Simulation summary

CuNbO₃ [C2/m]
functional: evGW0@r2SCAN
calculated smallest direct gap: 2.692 eV
experiment: smallest direct gap = 2.09 eV (powder, diffuse reflectance)